Simulation summary

rev-vdW-DF2 run on RbZn5 (space group P6/mmm, hexagonal) finished: density of states within about 0.2 eV of the Fermi energy = 0.425 states/eV per atom
DFT (LDA) run on Ga4AlN3Sb2 (space group R3m, rhombohedral) (remark: doubtful) finished: density of states within about 0.2 eV of the Fermi energy = 0.196 states/eV per atom
DFT (r2SCAN) run on ordered Pd4Te0.5S0.5 (space group P-4, tetragonal) finished: density of states within about 0.2 eV of the Fermi energy = 0.458 states/eV per atom
DFT (r2SCAN) run on In3IrAu2 (space group P4/mmm, tetragonal) finished: density of states within about 0.2 eV of the Fermi energy = 0.343 states/eV per atom
DFT (LDA) run on ZrMo2SiC4 (space group P3m1, trigonal) finished: density of states within about 0.2 eV of the Fermi energy = 0.347 states/eV per atom
r2SCAN+SOC run on LaPdSi (space group P-6m2) finished: density of states within about 0.2 eV of the Fermi energy = 0.683 states/eV per atom, average electron speed at the Fermi level = 4.096 10⁵ m/s
r2SCAN+SOC run on ordered Hf0.5Zr1.5Hg (space group P4mm, tetragonal), lattice fixed to that of HfZr3Pt2 finished: density of states within about 0.2 eV of the Fermi energy = 0.823 states/eV per atom
DFT-PBEsol run on NaRbAu2 (space group P4/mmm) finished: density of states within about 0.2 eV of the Fermi energy = 0.133 states/eV per atom, polycrystalline shear modulus in the Voigt-Reuss-Hill approximation = 10.34 GPa, Young's modulus (Voigt–Reuss–Hill average) = 26.93 GPa, C11 = 25.74 GPa, C12 = 20.61 GPa, C13 = 16.02 GPa
TASK run on copper aluminum ditelluride (CuAlTe2) (space group R-3m, rhombohedral) finished: density of states within about 0.2 eV of the Fermi energy = 0.318 states/eV per atom, average electron speed at the Fermi level = 5.076 10⁵ m/s
optB88-vdW run on L12 MnNi3, uniaxially strained by +2% along [110] finished: density of states within about 0.2 eV of the Fermi energy = 1.086 states/eV per atom, average electron speed at the Fermi level = 2.449 10⁵ m/s, spin polarisation near the Fermi level = 3.44 %, maximum local spin moment = 3.191 μ_B, E(ε) − E(0) = 3.001 meV per atom, longitudinal stress in uniaxial tension (+) or compression (−) = 4.211 GPa; vs measured: unstrained MnNi3 (Pm-3m): ordered moment = 3.5 μB (for Mn, roughly)
hybrid DFT (HSE06) run on Ga2At3 (space group I41/amd, tetragonal), -1.5% (110) biaxial strain (remark: doubtful) finished: density of states within about 0.2 eV of the Fermi energy = 0.110 states/eV per atom
BEEF-vdW run on Ti2MoPd (space group Fm-3m, cubic) finished: density of states within about 0.2 eV of the Fermi energy = 0.495 states/eV per atom, average electron speed at the Fermi level = 3.557 10⁵ m/s
r2SCAN+SOC run on ordered Hf0.5Ti0.5Au (space group P4mm, tetragonal) finished: density of states within about 0.2 eV of the Fermi energy = 0.490 states/eV per atom, average electron speed at the Fermi level = 4.506 10⁵ m/s
HISS+SOC run on BaMgPd2Al2 (space group P-3m1, trigonal) finished: density of states within about 0.2 eV of the Fermi energy = 0.458 states/eV per atom
DFT (LDA) run on MoAl (space group P4/nmm, tetragonal) finished: density of states within about 0.2 eV of the Fermi energy = 0.498 states/eV per atom, average electron speed at the Fermi level = 4.510 10⁵ m/s
DFT-PBEsol run on orthorhombic ruthenium diboride, (100)-plane biaxial strain: +1%, cell clamped out of plane finished: density of states within about 0.2 eV of the Fermi energy = 0.209 states/eV per atom, E(ε) − E(0) = 4.298 meV per atom, mean in-plane stress (negative in compression) = 7.684 GPa
TM run on CaZn2GaSi (space group I4mm, tetragonal), lattice fixed to that of SrZn2GaSi finished: density of states within about 0.2 eV of the Fermi energy = 0.225 states/eV per atom
TPSS run on Ba2Zn (space group I4/mmm, tetragonal) finished: density of states within about 0.2 eV of the Fermi energy = 1.052 states/eV per atom, average electron speed at the Fermi level = 3.995 10⁵ m/s
DFT-PBEsol run on La2In3Ge (space group Pmm2, orthorhombic) (remark: doubtful) finished: density of states within about 0.2 eV of the Fermi energy = 0.518 states/eV per atom
PBEsol+SOC run on ordered ScTe0.5Se0.5 (space group P-6m2, hexagonal) finished: density of states within about 0.2 eV of the Fermi energy = 0.735 states/eV per atom, average electron speed at the Fermi level = 2.795 10⁵ m/s
mBEEF run on MoFe2AlN (space group P4/mmm) finished: density of states within about 0.2 eV of the Fermi energy = 0.447 states/eV per atom, spin polarisation near the Fermi level = -73.87 %, maximum local spin moment = 2.161 μ_B
DFT (LDA) run on In3BN4 (space group P-43m, cubic), under 6 GPa finished: density of states within about 0.2 eV of the Fermi energy = 0.029 states/eV per atom
r2SCAN+rVV10 run on SrScNiAs2 (space group I-4m2) finished: density of states within about 0.2 eV of the Fermi energy = 0.630 states/eV per atom
r2SCAN+SOC run on ZrHfRu2 (space group P4/mmm) finished: density of states within about 0.2 eV of the Fermi energy = 0.199 states/eV per atom, average electron speed at the Fermi level = 5.785 10⁵ m/s